First-principles data

Task: estimate the MACE-MPA-0 (machine-learned potential) result for AuCrC2O6 [R-3] (remark: doubtful: it relaxed to a cell whose proportions differ from the given one's by over 8%).
Answer: lowest optical phonon at the zone centre (negative if imaginary) 46.65 cm⁻¹

Q: What does hybrid DFT (HSE06) give for AgCuTa2O6 [R32]?
A: The calculated smallest direct gap is 2.103 eV.

Task: estimate the vdW-DF-C09 result for AuCuCoSn [P3m1].
Answer: calculated band gap 0.00 eV

Task: estimate the DFT-PBE result for an isolated sheet of Hf3S5Te (biaxially strained in plane by +1.5%).
Answer: lowest optical phonon at the zone centre (negative if imaginary) 51.71 cm⁻¹

Q: What does PBE+D3 give for SrCaSn2O6 [Fm-3m]?
A: The mean electron mass is 0.16 electron masses.

Q: What does DFT (LDA) give for CaMnBi2 [P4/nmm] (biaxial ε∥ = +1.2%, (100) plane)?
A: The density of states within about 0.2 eV of the Fermi level is 0.294 states/eV per atom and the largest spin moment on one atom is 4.146 μB.
Measurements on unstrained CaMnBi2 (P4/nmm) find an ordered moment of 3.68 μB (single crystal, for Mn, 50 K, single-crystal neutron diffraction).

Task: estimate the DFT (r2SCAN) result for TaNbAsP [Cm] (uniaxial strain ε = +2.4% along [010]).
Answer: lattice constant a 11.99 Å, lattice constant b 3.474 Å, lattice constant c 10.06 Å, density 9.401 g/cm³, mean distance to the nearest neighbour 2.561 Å and shortest distance from P to its first shell of neighbours 2.516 Å

Q: What does PBE+D2 give for alpha-Sn [Fd-3m] (remark: doubtful)?
A: The density of states within about 0.2 eV of the Fermi level is 0.056 states/eV per atom.

Task: estimate the PW91 result for delta-WN.
Answer: density of states within about 0.2 eV of the Fermi level 0.515 states/eV per atom and mean Fermi velocity 7.063 10⁵ m/s

Task: estimate the SevenNet-l3i5 (machine-learned potential) result for CuMnAs [Pmm2] (biaxial ε∥ = -0.5%, (001) plane).
Answer: energy relative to the unstrained cell 0.235 meV/atom and mean in-plane stress, positive in tension -0.538 GPa

Task: estimate the DFT-PBEsol result for rock-salt CsH [Fm-3m].
Answer: static permittivity 9.7

Task: estimate the PBE+D3(BJ) result for WMoSe2Te2 [P-6m2].
Answer: calculated smallest direct gap 0.541 eV

Task: estimate the WC result for Co3Pt2Ni3 [P4mm].
Answer: density of states within about 0.2 eV of the Fermi level 1.142 states/eV per atom, spin polarisation near the Fermi level -51.25 % and largest spin moment on one atom 1.749 μB

Task: estimate the PBE+U result for CsVF6 [P42/mcm].
Answer: net moment 0.00 μB per atom

Task: estimate the LAK result for BaCdC2O6 [R-3m].
Answer: calculated smallest direct gap 3.538 eV

Q: What does DFT-PBEsol give for PbSrTi2O6 [Amm2] (in the unit cell of BaSrTi2O6)?
A: The lowest optical phonon at the zone centre (negative if imaginary) is 10.89 cm⁻¹, the mean electronic relative permittivity is 6.683 and the long-wavelength refractive index (mean over directions) is 2.585.
When Pb0.5Sr0.5TiO3 (alloy) is measured, the refractive index is 2.27 (film, at 532 nm).

Task: estimate the DFT-PBEsol result for V3Te2Se [P-6m2].
Answer: energy of formation -0.10 eV per atom

Q: What does DFT-PBE give for SbAgSn2Al2 [P-6m2] (at 1.5 gigapascals) (remark: doubtful)?
A: The density of states within about 0.2 eV of the Fermi level is 0.344 states/eV per atom.

Task: estimate the TPSS result for LaLuO3 [P3m1] (biaxial ε∥ = +1.2%, (0001) plane).
Answer: energy relative to the unstrained cell 3.200 meV/atom and mean in-plane stress, positive in tension 3.032 GPa

Q: What does DFT (LDA) give for AgCuMn2As2 [Pm] (+1.5% uniaxial strain along [100])?
A: The net moment is 0.00 μB per atom.

Q: What does DFT (r2SCAN) give for TaNbN2 [Imm2]?
A: The calculated band gap is 0.57 eV.

Q: What does DFT-PBE give for Ba3ZrSn2O9 [Pmmm] (on the lattice of Ba3ZrTi2O9)?
A: The mean electron mass is 0.27 electron masses.

Q: What does DFT (r2SCAN) give for Al5B2N7 [R3m]?
A: The volume is 9.2 Å³ per atom.

Q: What does HSE06@PBE give for BAlNP [R3m] (biaxial ε∥ = +1%, (0001) plane)?
A: The calculated smallest direct gap is 2.502 eV.